Calculated properties

crystal; space group; system; method; theoretical band gap [eV]; experiment
chalcopyrite ZGP(110) surface; -; 3.9 Å slab; hybrid DFT (HSE06); 2.04; bulk ZnGeP2 (chalcopyrite, I-42d): band gap 2.2 eV (0 K, direct)
PbMgSeTe; R3m; -; GLLB-SC; 1.44; -
clinoenstatite-type magnesium metagermanate; -; -; LDA+U; 2.54; MgGeO3 (Pbca): optical gap 5.68 eV (polycrystal, 295 K, diffuse reflectance)
argutite (germania); -; (001)-oriented surface, 5.8 Å slab; DFT-PBE; 2.33; bulk GeO2 (rutile, P42/mnm): band gap 4.6 eV
ordered PbSe0.25S0.75; Pm-3m; -; DFT (LDA); 0.00; -
TaTiSi4(100) surface; C2/m; 20.4 Å slab; DFT-PBEsol; 0.00; -
CdZnTe2; I-42d; -; DFT-PBE; 0.78; -
wurtzite zinc sulphide; -; -; HSEsol; 3.18; band gap 3.91 eV (2H, 2 K, gap at Gamma)
AuAgK4SbAs; Cm; -; hybrid DFT (HSE06); 1.45; -
CuPt-ordered In0.5Al0.5P(11-20) surface; -; 4.0 Å slab; HSE06@PBE; 2.74; In0.5Al0.5P (alloy, F-43m): smallest direct gap 2.69 eV (film, 5 K)
ordered Ti3In0.5Ga0.5; P-6m2; -; PW91; 0.00; -
gold diantimonide (AuSb2); Pa-3; (001)-oriented surface, 13.3 Å slab; r2SCAN+rVV10; 0.00; bulk AuSb2 (Pa-3): band gap 0 eV (a metal, no gap)
sodium carbide (NaC); Immm; -; optB88-vdW; 3.66; -
magnesium dichloride (MgCl2); Pmma; -; LDA (VWN); 4.07; MgCl2 (R-3m): band gap 9.2 eV
simple cubic bismuth; -; -; DFT (r2SCAN); 0.00; Bi (phase not stated): band gap 0.8 eV (monolayer, planar honeycomb bonded to SiC(0001), topologically nontrivial gap)
platinum(IV) sulfide (PtS2); P-3m1; two-dimensional (2D) nanosheet, number of layers: 2; DFT-PBE; 0.81; PtS2 (1T layered, P-3m1): band gap 1.03 eV (few layers, film, 3.8 nm, 77 K, STS)
Pt4SeS7; P3m1; sheet, 1 layer; hybrid DFT (HSE06); 2.47; -
LiAlS2; R3m; -; HSE06@PBE; 2.59; -
ordered In0.5Ga0.5P0.5Sb0.5; P3m1; -; DFT (r2SCAN); 0.34; -
Y2SiGeO7; Cm; -; TPSS; 4.71; -
tetragonal magnesium hydride; -; -; hybrid DFT (HSE06); 4.84; -
B4PN3; P-43m; -; DFT (LDA); 1.64; -
Sn2GeSTe2; P3m1; (11-20) surface, 8.4 Å film; DFT-PBE; 0.64; -
BeZn2S2Te; Imm2; (010) surface, 3.9 Å film; HSE06@PBE; 2.78; -
Fe3Mn; P4/mmm; -; DFT (r2SCAN); 0.00; -
NiCoSi2(100) surface; Pmn21; 6.3 Å slab; DFT-PBE; 0.00; -
GaInO3; R-3; (0001) surface, 18.8 Å film; PBE0@PBE; 4.03; bulk GaInO3 (β-Ga2O3 type, C2/m): band gap 3.3 eV (approximate)
manganese phosphide (MnP); Pnma; (100)-oriented surface, 5.1 Å slab; WC; 0.00; bulk MnP (Pnma): band gap 0 eV (a metal, no gap)
ordered Sn0.25Ge0.5Si0.25O2; Pm; -; DFT (LDA); 1.68; -
NbTiN2; P4/mmm; -; DFT-PBEsol; 0.00; -
LiAlO2; P41212; (001) surface, 9.4 Å film; PW91; 3.85; -
tantala (Ta2O5); Pmmn; (010)-oriented surface, 19.5 Å slab; HSE06@PBE; 2.90; bulk Ta2O5 (Amm2): band gap 4.0 eV (powder, diffuse reflectance)